PbMgSe2 (space group Cm) was studied in r2SCAN+rVV10, where its formation energy equals -0.9 eV/atom.
VN (space group P6₃/mmc, No. 194) (lattice parameters set to MoN values) was studied in revPBE, where its density of states within about 0.2 eV of the Fermi level equals 0.466 states/eV per atom and its mean Fermi velocity equals 2.628 10⁵ m/s.
Within r²SCAN, Mg₃ZnSe₄ (space group Cmmm, No. 65) is found to have a volume of 20 Å³/atom.
Within GGA-PBE, Li₂Au₃Cl₆ (space group C2/m, No. 12) (remark: doubtful) is found to have a density of states within about 0.4 eV of the Fermi level of 0.382 states/eV per atom.
Sn₂S₃Se (space group Pmc2₁, No. 26) was studied in LDA (remark: doubtful), where its hole mass (harmonic mean over directions) equals 0.669 m_e.
Within GGA-PBE, orthorhombic ZnSiN₂ (under biaxial strain of -1% in the (010) plane) is found to have a static dielectric constant of 10.
W₂MoReSe₈ (space group Pm, No. 6) was studied in LDA, where its calculated band gap equals 0.0 eV.
Within GGA-PBE, CuInIr₄O₈ (space group F-43m, No. 216) (+2.4% strain applied along the [110] axis) is found to have a density of 10.08 g/cm³, a mean distance to the nearest neighbour of 2.098 Å, a shortest distance from Ir to its first shell of neighbours of 2.075 Å, a longest distance from Ir to its first shell of neighbours of 2.103 Å and a mean transverse strain of -0.939 %.
ScIn₂AlO₆ (space group R3, No. 146) (+2% strain applied along the [0001] axis) was studied in PBE0, where its calculated smallest direct gap equals 4.953 eV.
Within WC, Ce₃InO (space group Pm-3m, No. 221) is found to have a net magnetic moment of 0.3 μB/atom.
Within LDA, MgPbO₂ (space group P4mm, No. 99) (remark: doubtful) is found to have a hole mass (harmonic mean over directions) of 1.069 m_e.
CrVO₄-III (-0.5% strain applied along the [001] axis) was studied in GGA-PBE, where its volume equals 12 Å³/atom. Measurements on unstrained CrVO4 (Cmcm) find a volume of 11.38 Å³/atom (diffraction).